Simulation summary

With PET-MAD-S 1.6 (machine-learned potential), we obtain for Ru4IrCu3Al6 (No. 38) (shear strain of +1.5% between the [001] and [010] directions) an energy relative to the unstrained structure of 0.479 meV/atom and a stress in shear of 0.823 GPa.
With HSE06@PBE, we obtain for InGaO3 (No. 148) (biaxially strained by +2% in the (0001) plane, cell otherwise fixed) a calculated band-gap energy of 2.6 eV. When unstrained InGaO3 (β-Ga2O3 type, C2/m) is measured, the band gap is 3.3 eV (approximate).
With PET-OMAD-S (machine-learned potential), we obtain for Na2SnPbI6 (No. 123) (under 3 GPa pressure) a V/N of 41 Å^3/atom.
With optB88-vdW, we obtain for cubic LaTiO3 (Pm-3m) (+2.4% biaxial strain in the (001) plane) a V/N of 13 Å^3/atom. Experiment gives unstrained LaTiO3 (Pm-3m) a volume of 12.05 Å³/atom (diffraction).